Simulation summary

Cu2Cs2Cl2IBr [No. 38], ε_[001] = +4.5%, uniaxial; HSE06; volume 33.7 Å³/atom
FeMn3Co4 [No. 229]; HSE06; volume 13.1 Å³/atom
Ni2PtGe3 [No. 123]; BEEF-vdW; volume 14.4 Å³/atom
Al4P3N [No. 215]; LAK; volume 17.6 Å³/atom
Al6GaP4As3 [No. 160]; r2SCAN; volume 21.5 Å³/atom
W4SSe7 [P3m1]; rVV10; volume 21.1 Å³/atom
Ga3NiZrHf [No. 160]; HSE06; volume 16.0 Å³/atom
Mg5Pd [No. 189]; r²SCAN+D3(BJ)-ATM; volume 19.1 Å³/atom
SrLiNaBr4 [No. 8], at a pressure of 4 GPa; r2SCAN; volume 26.2 Å³/atom
zinc-blende AlSb, +0.8% equibiaxial strain in (110); PBEsol; volume 29.7 Å³/atom; vs experimental value: unstrained AlSb (F-43m): volume 28.86 Å³/atom (diffraction)
ordered AlP0.2Sb0.8 [No. 82], +1.2% equibiaxial strain in (001); r2SCAN; volume 27.8 Å³/atom
Cd2HgBe2Te5 [R3m]; PBEsol; volume 29.2 Å³/atom
Ti4AlBi [C2/m]; PBEsol; volume 17.5 Å³/atom
Nb2ScLuO8 [No. 119]; HSE06; volume 13.5 Å³/atom
SnRbSb [No. 160]; mBEEF; volume 39.9 Å³/atom
M'-LuTaO4 [P2/c]; PET-OMat-S (machine-learned potential); volume 12.6 Å³/atom; vs experimental value: volume 11.92 Å³/atom (diffraction)